First-principles data

r²SCAN predicts that trigonal CdZnSSe (space group P3m1) has a lowest optical-branch frequency at the BZ center (negative for an imaginary mode) of 45.67 cm-1.

r²SCAN predicts that Fe6NiO8 (space group P-1) has a net magnetization of 0.1 μB/atom.

PBEsol gives NaAgCl2 (space group P-3m1) a ρ_calc of 3.990 g/cc, an average nearest-neighbor distance ⟨dNN⟩ of 2.754 Å, a unit cell dimension a of 3.934 Å and a length of lattice vector c of 18.80 Å.

HSE06 gives GeSc2SeTe3 (space group Imm2) (+3% biaxial strain in the (100) plane) a calculated E_gap of 1.0 eV.

MACE-MPA-0 (machine-learned potential) predicts that A7 antimony (remark: doubtful: it relaxed to a cell whose proportions differ from the given one's by over 8%) has a volume of 32 Å3/atom. Experiment gives it a volume of 29.96 Å³/atom (4 K, diffraction).

r²SCAN gives cubic tin(IV) sulfide (space group Fd-3m) (+2% [110] uniaxial strain, lateral dimensions fixed) a strain energy of 2.541 meV/atom and a uniaxial stress (+ tensile, − compressive) of 1.682 GPa.

PBE gives CuNiCl4 (space group Cmmm) a volume of 21 Å3/atom.

r²SCAN predicts that hexagonal silicon dioxide (space group P6222) has a volume of 14 Å3/atom. Experiment gives SiO2 (P6222) a volume of 13.23 Å³/atom (diffraction).

r²SCAN gives KNaO (space group F-43m) (at 5 GPa) a calculated E_gap of 2.6 eV.

PBEsol predicts that orthorhombic intermetallic AgAu2 (space group Cmmm) has a formation energy from the elements of 0.0 eV per atom.

PBE gives cubic intermetallic HgAg3 (space group Pm-3m) a lowest optical-branch frequency at the BZ center (negative for an imaginary mode) of 75.40 cm-1.

PBEsol predicts that TiSiO4 (space group Cmmm) (+2% uniaxial strain along [001], other dimensions held) has a strain energy of 6.198 meV/atom and a uniaxial stress (+ tensile, − compressive) of 10.82 GPa.

MACE-MPA-0 (machine-learned potential) gives tetragonal lead cadmium tin telluride (Pb2CdSn3Te6) (space group P4/mmm) (+1% axial strain in the [110] direction) a strain energy of 0.838 meV/atom and a uniaxial stress (+ tensile, − compressive) of 0.798 GPa.

LDA gives β-TaNO (+1.5% axial strain in the [100] direction) a calculated smallest valence-to-conduction band gap at the same k-point of 2.123 eV. Measurements on unstrained TaNO (P21/c) find a smallest direct gap of 2.67 eV (powder, optical).

PBE+D3(BJ) gives rhombohedral antimony(III) telluride (space group R-3m) ((0001) plane strained biaxially by -4.5%) a strain energy of 28.44 meV/atom and an average of the two in-plane principal stresses (tension taken as positive) of -3.356 GPa.

r²SCAN predicts that tetragonal gold iron fluoride (AuFeF4) (space group I4/mcm) has a largest local magnetic moment (spin contribution) of 4.230 μB.